When GaScY2N (space group No. 123) is calculated with PET-MAD-S 1.6 (machine-learned potential), the average volume per atom is 19.9 Å3/atom.
We ran r2SCAN+D3(BJ) on InAlSSe2 (space group No. 9) and found that its formation enthalpy is -0.90 eV atom⁻¹.
We ran PBEsol on Al2In2NAs3 (space group No. 38) and found that its N(E) within ~0.2 eV of E_F is 0.125 states/eV per atom.
We ran HSE06 on NbZrCSi (space group No. 164) and found that its formation enthalpy is -0.78 eV atom⁻¹.
When CdCu2SiS2Te2 (space group No. 5) (-1% axial strain in the [001] direction) is calculated with HSE06, the computed electronic band gap is 1.69 eV.
We ran HSE06 on Al2Ga4P5Sb (space group No. 156) and found that its average electron effective mass is 0.19 m₀.
We ran PET-MAD-S 1.6 (machine-learned potential) on AlAg2Ba (space group No. 166) and found that its formation enthalpy is -0.26 eV atom⁻¹.
We ran MACE-MPA-0 (machine-learned potential) on BiAu4Sr4Sb3 (space group No. 215) and found that its formation enthalpy is -0.74 eV atom⁻¹.
We ran PET-OMat-S (machine-learned potential) on TiSi2C3 (space group No. 156) and found that its lowest zone-center optical phonon frequency (negative if imaginary) is 123.6 cm-1.
When InZnY2 (space group No. 225) ((110) in-plane biaxial strain of +1%) is calculated with r2SCAN+SOC, the computed electronic band gap is 0.00 eV.
We ran HSE06 on Cr2SrC2 (space group No. 139) and found that its N(E) within ~0.2 eV of E_F is 0.221 states/eV per atom, its spin polarization near the Fermi level is 5.71 %, its Hill-averaged shear modulus G_H is 51.11 GPa, its Hill Young's modulus E_H is 129.3 GPa, its elastic constant C11 is 271.5 GPa and its elastic constant C12 is 29.05 GPa.
We ran r2SCAN+rVV10 on MoTiWS6 (space group No. 156) and found that its formation enthalpy is -1.15 eV atom⁻¹.
When ZnPtZr4 (space group No. 65) is calculated with HSE06, the formation enthalpy is -0.50 eV atom⁻¹.
We ran r2SCAN on SnPdHf (space group No. 63) and found that its formation enthalpy is -0.58 eV atom⁻¹.
We ran PBEsol on calcium metatantalate (CaTa2O6) (space group No. 123) (constrained to the SrTa2O6 lattice) (remark: without LO-TO splitting) and found that its maximum zone-center phonon frequency (no LO-TO splitting) is 875 cm-1.
When BiInS3 (space group No. 12) is calculated with sX-LDA, the computed lowest direct band-gap energy E_dir is 1.785 eV. Measurements on BiInS3 (Pnma) find a band gap of 1.3 eV (film, 500 nm, optical absorption).
When Au2CuY (space group No. 139) is calculated with BEEF-vdW, the N(E) within ~0.2 eV of E_F is 0.497 states/eV per atom and the average band velocity magnitude at E_F is 7.102 10⁵ m/s.
When strontium zincate (SrZnO2) (space group No. 166) (at 12 gigapascals) is calculated with PBEsol, the computed lowest direct band-gap energy E_dir is 3.310 eV. Experiment gives SrZnO2 (Pnma) a band gap of 3.95 eV (nanostructure, optical absorption edge).
When HfZrO (space group P3m1) (+2.4% shear strain between [0001] and [1-100]) is calculated with r2SCAN, the mean nearest-neighbour distance is 2.296 Å, the d_min(Zr–first shell) is 2.323 Å and the maximum first-shell Zr–neighbour separation r_max is 2.360 Å.
When In2Hg3ZnY6 (space group No. 107) is calculated with r2SCAN+SOC, the N(E) within ~0.4 eV of E_F is 0.690 states/eV per atom and the formation energy referenced to the P4/mmm phases of Y3Zn2In and Y3Hg2In is 4.546 meV per atom.
We ran AM05+SOC on half-Heusler MgAuSn (space group F-43m) and found that its computed electronic band gap is 0.00 eV.
When HfZnCu2S4 (space group No. 121) is calculated with rSCAN (remark: doubtful), the average electron effective mass is 0.68 m₀.
We ran optPBE-vdW on Al5Ag (space group No. 47) and found that its computed electronic band gap is 0.00 eV.
We ran r2SCAN on BaSrTaNbO7 (space group P1) and found that its directionally averaged hole effective mass (harmonic mean) is 2.949 m₀, its largest normal-mode wavenumber at the simulation cell's Brillouin-zone center is 886.9 cm-1 and its formation energy referenced to the Cm phases of Sr2TaNbO7 and Ba2TaNbO7 is 12.79 meV per atom.
When Ga4Ti2Lu (space group No. 139) is calculated with HSE12+SOC, the average volume per atom is 17.2 Å3/atom.
When SnZr2Se3Te3 (space group No. 156) (constrained to the Zr2TiSe3Te3 lattice) is calculated with PBEsol, the computed electronic band gap is 0.00 eV.
We ran r2SCAN on Ti3MoRu2 (space group P4/mmm) and found that its N(E) within ~0.4 eV of E_F is 0.652 states/eV per atom.
When Ga2CuLaAg (space group No. 119) (constrained to the MgLaCuGa2 lattice) is calculated with r2SCAN, the ρ_0λ along c is 11.39 10⁻¹⁶ Ω m².
We ran MS-PBEl on LiZr5 (space group No. 123) and found that its N(E) within ~0.2 eV of E_F is 1.136 states/eV per atom.
When chalcopyrite zinc silicon diarsenide (space group No. 122) (at 1.5 gigapascals) is calculated with evGW0@PBEsol, the computed electronic band gap is 1.41 eV. Experiment gives ZnSiAs2 (chalcopyrite, I-42d) at ambient pressure a band gap of 1.7 eV (298 K).
We ran LDA on HfZr2S2Se4 (space group No. 156) (remark: doubtful: it includes the strain energy of another functional's geometry) and found that its formation enthalpy is -1.44 eV atom⁻¹.
We ran PBEsol on Au2RbCsBr2F4 (space group No. 8) and found that its average volume per atom is 27.4 Å3/atom.